Computed values

Within HSE06+D3, orthorhombic yttrium orthoferrite is found to have a cell length a of 5.555 Å, a lattice parameter b of 7.547 Å and a cell parameter along the c axis of 5.236 Å. Measurements on it find a = 5.594, b = 7.612, c = 5.281 Å (orthorhombic perovskite, powder, 300 K, Pnma setting, XRD Rietveld refinement, on the paper's own axes).

rocksalt titanium nitride was studied in BEEF-vdW, where its TO(Γ) frequency equals 504 cm^-1.